First-principles data

PBEsol gives Sc6Co3IrSn2 (No. 107) a formation energy referenced to the P4/mmm phases of Sc3Ir2Sn and Sc3Co2Sn of -2.694 meV per atom, a Hill-averaged Poisson ratio of 0.305, a longitudinal sound velocity v_l (polycrystalline) of 4.752 km/s, a shear sound speed (polycrystalline) of 2.517 km/s and a θ_D from elastic constants of 323.1 K.
AM05 predicts that PtRh (P-6m2) has a lowest Γ-point phonon frequency excluding acoustic modes (imaginary reported as negative) of 95.75 cm^-1.
HSE06 gives Y2Co2SiGe (No. 74) a heat of formation of -0.62 eV atom⁻¹.
PET-OMat-S (machine-learned potential) gives AgZn2GaS4 (No. 121) a heat of formation of -0.66 eV atom⁻¹.
r2SCAN gives Cs3La3Te5S (No. 8) (remark: doubtful) an effective mass of electrons of 0.73 m_e.
DD-RSH-CAM gives CsNaHgSe2 (No. 119) a calculated minimum direct energy gap of 1.850 eV.
HSE06 predicts that ZrCoSi2 (No. 166) has a heat of formation of -0.64 eV atom⁻¹.
LDA gives CsCl-type KH (Pm-3m) an average volume per atom of 17.0 Å³/atom. In the lab, KH (Fm-3m) shows a volume of 23.15 Å³/atom (diffraction).
PET-OMAD-S (machine-learned potential) gives CaZn2As2 (No. 164) (remark: without LO-TO splitting) a highest-frequency Γ mode without LO–TO splitting of 216 cm^-1.
r2SCAN predicts that InY2Ag (No. 123) (remark: without LO-TO splitting) has a highest-frequency Γ mode without LO–TO splitting of 150 cm^-1.
HSE06 predicts that Ga3AlP2Sb2 (No. 156) (remark: without LO-TO splitting) has a highest-frequency Γ mode without LO–TO splitting of 434 cm^-1.
SevenNet-l3i5 (machine-learned potential) predicts that K2NaInBr4 (No. 10) has a K_0 of 16 GPa.
PBEsol+DMFT gives BaFe2PAs (No. 107) (+0.75% uniaxial strain along [100]) a largest long-lived d-shell local moment in the paramagnetic state of 0.309 μB, a max. instantaneous d moment of 1.768 μB and an effective mass enhancement of 1.460.
PBEsol predicts that pyrite-type SiO2 has a lowest Γ-point phonon frequency excluding acoustic modes (imaginary reported as negative) of 321.5 cm^-1.
PBEsol gives Cd3BeS3Te (No. 160) (remark: doubtful) an ε_s of 10.5.
PET-OMAD-S+D3(BJ) (machine-learned potential) predicts that Sr2STe (P4/mmm) (on the lattice of Ba2STe) has a lowest Γ-point phonon frequency excluding acoustic modes (imaginary reported as negative) of -40.15 cm^-1.